Computed values

CuFeSrAs2 (I-4m2, no. 119)
functional: r²SCAN
formation energy from the elements: -0.64 eV/atom

AlInS2 (C2/m, no. 12)
functional: r²SCAN
net magnetization: 0.00 μB per atom

TiZrMg2O6 (R3, no. 146)
functional: r2SCANh
net magnetization: 0.00 μB per atom

Ba4MnO5 (Immm)
functional: r2SCAN+U
theoretical density: 6.00 g/cc
energy above the convex hull of competing phases: 38 meV atom⁻¹
N(E_F): 0.07 per eV per atom

NbHf2InO8 (P2, no. 3)
functional: r2SCANh
formation energy from the elements: -3.13 eV/atom

LiFeF4 (Cm)
functional: r2SCAN+U
formation energy from the elements: -2.72 eV/atom

Mg3LuTlS5 (P21/m, no. 11)
functional: HSE06 with spin-orbit coupling
theoretical band gap: 2.27 eV

TlPb3Se4 (Pm-3m)
functional: r²SCAN
formation energy from the elements: -0.58 eV/atom

ZrLa2CaO6 (R3, no. 146)
functional: HSE
theoretical band gap: 5.60 eV

ZnCaAs2 (Imm2, no. 44)
functional: HSE
theoretical minimum direct band gap: 0.64 eV

wurtz-stannite GaCd2AgS4
functional: HSE
theoretical minimum direct band gap: 2.25 eV
expt.: band gap = 2.28 eV (single crystal, 297 K, optical absorption edge)

CuHS (P212121, no. 19)
functional: HSEsol
formation energy from the elements: -0.29 eV/atom

ZnTaCN (P63mc, no. 186)
functional: HSE
theoretical band gap: 0.89 eV

GeBrCl (Pmn21)
functional: rev-vdW-DF2
net magnetization: 0.00 μB per atom

MoI3 (R-3)
functional: r2SCAN+rVV10
energy lowering from the most stable collinear to a spiral spin structure: 0.0 meV per magnetic atom
spin rotation per unit length along the spiral propagation direction: 0 ° per nm
canting angle from collinear alignment of the spin spiral's closest spins that rotate relative to each other: 0.00 degrees
relative reduction in the energy cost of a spin twist due to competing magnetic couplings: 15 %

Co4ZnS5 (R3m, no. 160)
functional: r2SCAN+rVV10
maximum local moment m_max: 2.21 Bohr magnetons
volume magnetization μ_0M: 0.00 T
E(lowest non-FM order) − E(FM): -172 meV per magnetic atom

Ba3Lu4O9 (R3)
functional: r²SCAN
net magnetization: 0.00 μB per atom

Hf2Lu2O7 (Ama2, no. 40)
functional: r²SCAN
formation energy from the elements: -3.79 eV/atom

MnRh2Si (Pmma, no. 51)
functional: r²SCAN
maximum local moment m_max: 3.98 Bohr magnetons
volume magnetization μ_0M: 0.00 T
unsigned degree of spin polarisation at E_F: 0.0 %
E(lowest non-FM order) − E(FM): -93 meV per magnetic atom

MnTmGe (P4/nmm, no. 129)
functional: r²SCAN
mean atomic volume: 19.1 A^3/atom
expt.: MnTmGe (P-62m): volume = 19.01 Å³/atom (diffraction)

VZr2I6 (R-3m, no. 166)
functional: r2SCAN+rVV10
formation energy from the elements: -0.95 eV/atom

AlNi6Mn (P4/mmm, no. 123)
functional: r²SCAN
formation energy from the elements: -0.30 eV/atom

Zn2SiO4 phase II
functional: r²SCAN
theoretical density: 4.67 g/cc
energy above the convex hull of competing phases: 15 meV atom⁻¹
cohesive energy: 4.96 eV/atom
expt.: Zn2SiO4 (willemite, R-3): density = 3.9 g/cm³

1T-ZrSe2 (P-3m1)
functional: optB86b-vdW
net magnetization: 0.00 μB per atom

inverse Heusler AlNiCo2
functional: r²SCAN
theoretical density: 7.49 g/cc
energy above the convex hull of competing phases: 105 meV atom⁻¹
cohesive energy: 4.66 eV/atom
N(E_F): 1.24 per eV per atom

cubic CdRbCl3
functional: r²SCAN
net magnetization: 0.00 μB per atom

Cr2BF9 (P4132, no. 213)
functional: r2SCAN+U+rVV10
theoretical density: 3.19 g/cc
energy above the convex hull of competing phases: 92 meV atom⁻¹

Sn4LiRb3 (P21, no. 4)
functional: r²SCAN
formation energy from the elements: -0.37 eV/atom

Sc4LiSi3 (P-31m, no. 162)
functional: GGA-PBE
net magnetization: 0.00 μB per atom

CoHfH6 (F-43m, no. 216)
functional: PBEsol, harmonic
minimum PBEsol ω_opt at Γ (< 0 if imaginary): 204 1/cm
PBEsol maximum zone-center phonon frequency without the nonanalytic term: 1749 1/cm
PBEsol frequency of the softest cell-doubling mode (negative values denote imaginary modes): 79 1/cm
most negative phonon frequency (PBEsol, 0 if no imaginary modes): 0 1/cm
maximum lattice vibrational frequency at the PBEsol level: 1749 1/cm
average phonon wavenumber in GGA-PBEsol: 876 1/cm

Cr2RbAsSe2 (P-6m2, no. 187)
functional: r2SCAN+rVV10
maximum local moment m_max: 2.98 Bohr magnetons
volume magnetization μ_0M: 0.00 T
E(lowest non-FM order) − E(FM): -68 meV per magnetic atom

Ni3Sc2Si5 (Ibam, no. 72)
functional: r²SCAN
theoretical density: 4.87 g/cc
energy above the convex hull of competing phases: -6 meV atom⁻¹
cohesive energy: 5.26 eV/atom
N(E_F): 0.27 per eV per atom